Electronic dielectric constant: theory against experiment

1T-ZrS2. Measurements give 9.23 (CdI2 type, in the basal plane, 298 K, infrared reflectance). Calculations give 9.95 with DFT (PBEsol), 11.3 with DFT-LDA and 7.34 with hybrid DFT (HSE06).

CuGa5Se8 (P-42m). In the lab it is 7 (polycrystal, 295 K, Sellmeier fit to ellipsometric refractive index). Calculations give 7.75 with DFT (r2SCAN) and 7.23 with r2SCAN shifted to the HSE06 gap.

CdO (Fm-3m). Experiment gives 5.4. Calculations give 5.2 with hybrid DFT (HSE06), 5.13 with PBE0 and 5.78 with r2SCAN+D3.

α-quartz SiO2. In the lab it is 2.4 (α-quartz). Calculations give 2.481 with DFT (PBEsol), 2.497 with DFT-LDA and 2.418 with DFT (PBE).